First-principles data

YGeTe4 (space group Cmcm) | r2SCAN+D4 | width of the photon-energy range with indefinite permittivity 1.77 eV | C* value in CIELAB colour space 16 | lightness index L* 60 | a* (+ red, − green) 15 | CIELAB b* -4 | lowest principal plasma energy 0.19 eV
Ir3Pd3Pt4H2 (space group P-4m2) | r²SCAN | solar absorptance of a flat surface 20 % | plasmonic figure of merit −ε′/ε″ at 633 nm 1.05 | reflectance R at λ = 633 nm 77 % | visible light transmittance of a film 10 nm thick 18 % | ΔR between polarizations at 633 nm 4 points | imaginary part of the interband dielectric function averaged over 800–2500 nm 82.6
ordered Ba0.5Sr0.25Ca0.25 (space group Fm-3m) | anisotropic Eliashberg theory in PBEsol | Tc (aniso. Eliashberg) 0.0 K
LaBiS3 (space group Pnma) | r²SCAN | density 5.82 g cm⁻³ | formation energy with respect to competing phases 23 meV/atom | E_coh 4.47 eV/atom
germanium telluride (space group I4mm), start: r²SCAN | derived from G0W0@r2SCAN | calculated G0W0 bandgap mismatch relative to a target of 0.8 eV 0.27 eV
CaPd2P2 (space group I4/mmm) | r2SCAN+rVV10 | solar absorptance of a flat surface 51 % | plasmonic figure of merit −ε′/ε″ at 633 nm 0.00 | reflectance R at λ = 633 nm 41 %
ordered GeTe0.5Se0.5 (space group R3m) | HSE06 | calculated minimum direct band gap 0.90 eV
silver thiocyanate (space group C2/m) | r2SCAN+D4 (remark: without LO-TO splitting) | highest phonon wavenumber at q = 0 (without LO–TO splitting) 2193 1/cm [lab value: AgSCN (C2/c): highest zone-centre phonon 2150 cm⁻¹ (powder, Raman)]
K2TlF3 (space group I4/mmm) | HSE06 | calculated minimum direct band gap 4.01 eV
Li4Ca3Si2N6 (space group C2/m) | r2SCAN, averaged at 300 K | avg. mh* 0.94 m_e
Nb4C3S (space group P-6m2) | r²SCAN | net magnetic moment μ 0.0 μ_B/atom
LuSnSbO6 (space group P312) | HSE06 | net magnetic moment μ 0.0 μ_B/atom